First-principles data

Q: What does DFT (r2SCAN) give for a neutral oxygen vacancy in SrLaGaTiO₆ (space group R3) (O-rich limit)?
A: The ΔE_f is 5.68 eV.

Q: What does r²SCAN+rVV10 give for Ti₁₃Se₈S₁₈ (space group P3̄m1)?
A: The formation energy per atom is -1.42 eV/atom.

Task: estimate the DFT (r2SCAN) result for TiNiSi-type TiPtGe.
Answer: density 11.22 g/cc, energy above the lowest-energy combination of other phases 131 meV per atom, atomization energy per atom 5.59 eV/atom and density of states at the Fermi level 0.12 per eV per atom

Q: What does DFT (PBEsol) give for Ca₃WO₆ (space group R3̄)?
A: The cell volume per atom is 13.7 Å^3/atom.
In experiments on Ca3WO6 (P21/c), the volume is 12.91 Å³/atom (diffraction).

Task: estimate the DFT (r2SCAN) result for SiBCP (space group P3m1).
Answer: bulk elastic modulus 191 GPa

Q: What does DFT (r2SCAN) give for Mo₂C(210) (space group Pnnm)?
A: The surface energy is 2.79 J/m^2.

Q: What does DFT (r2SCAN) give for TbYF₆ (space group P321)?
A: The bulk elastic modulus is 139 GPa.

Task: estimate the DFT (r2SCAN) result for tetragonal Sr₈Fe₈O₂₃.
Answer: bulk elastic modulus 159 GPa

Q: What does r²SCAN+rVV10 give for brucite-type Zn(OH)₂?
A: The shear modulus of elasticity is 38 GPa and the modulus of elasticity is 96 GPa.

Task: estimate the DFT (r2SCAN) result for Ni₆GaTe₂ (space group Cmmm).
Answer: formation energy per atom -0.12 eV/atom

Q: What does DFT (r2SCAN) give for Rb₃Ti₈O₁₇ (space group Cm)?
A: The cell volume per atom is 13.2 Å^3/atom.

Q: What does DFT (r2SCAN) give for Sc3CrC3 (space group Cmcm) (remark: the magnetic order is undecided)?
A: The magnetization M is 0.08 μB per atom.